Simulation summary

HSE run on PbSiP2 (R3m), under biaxial strain of -1.6% in the (0001) plane finished: calculated E_gap = 0.23 eV
PBE+D3(BJ) run on tetradymite-type Sb2SeTe2 (R-3m), +2.25% uniaxial strain along [11-20], other dimensions held finished: mean distance to the closest neighbouring atom = 2.989 Å, shortest Te nearest-neighbour distance = 2.986 Å, distance from Te to its farthest first-shell neighbor = 3.002 Å
SevenNet-0 (machine-learned potential) run on lutetium trifluoride (P-3m1), [0001] axis strained uniaxially by -2.4% finished: lowest optical phonon frequency at Γ (imaginary shown as negative) = 103.9 1/cm
HSE run on Ti4S4Te3Se, sheet (remark: doubtful: the k-points may have missed a band edge, or a crossing of bands) finished: calculated E_gap = 0.15 eV
RPBE run on InGaAlP3 (Cm), -4.5% uniaxial strain along [010] finished: calculated E_g (direct) = 1.432 eV
PET-OMAD-S (machine-learned potential) run on L12 ScGa3 (Pm-3m) finished: formation energy from the elements = -0.55 eV per atom
GGA-PBE run on farringtonite (Mg3P2O8), shear strain of +1.5% between the [100] and [010] directions finished: mean distance to the closest neighbouring atom = 1.655 Å, shortest O nearest-neighbour distance = 1.542 Å, distance from O to its farthest first-shell neighbor = 1.565 Å
GGA-PBE run on hcp Y (P63/mmc) finished: mean atomic volume = 32.8 Å³ per atom [measured: volume 33.18 Å³/atom (diffraction)]
GGA-PBEsol run on H3Cu2O3Cl (R-3m) finished: density of states within about 0.4 eV of the Fermi energy = 0.417 states/eV per atom
PBE+D3 run on wurtzite AlN (P63mc) finished: mean atomic volume = 10.5 Å³ per atom [measured: volume 10.43 Å³/atom (diffraction)]
bond-order (force field) run on CdZnTe2 (P3m1), under biaxial strain of +1.6% in the (0001) plane finished: mean atomic volume = 31.3 Å³ per atom
GGA-PBE run on CrCdSTe (P3m1), [1-100] axis strained uniaxially by -0.5% finished: calculated E_gap = 0.00 eV
GGA-PBE run on ZrTiSe2Te2, 2D form, +1.5% equibiaxial in-plane strain finished: mean distance to the closest neighbouring atom = 2.680 Å, vertical distance between the top and bottom atoms = 3.333 Å, shortest Ti nearest-neighbour distance = 2.582 Å, distance from Ti to its farthest first-shell neighbor = 2.837 Å
GGA-PBE run on InBNAs (P3m1) (remark: doubtful: it includes the strain energy of another functional's geometry) finished: formation energy from the elements = -0.02 eV per atom
DFT-LDA run on VNiGe2Si2 (F222) finished: density of states within about 0.2 eV of the Fermi energy = 0.784 states/eV per atom
revTPSS run on CdHgBiF (P-6m2) finished: density of states within about 0.2 eV of the Fermi energy = 0.218 states/eV per atom, Fermi-surface average of v_F = 6.039 10⁵ m/s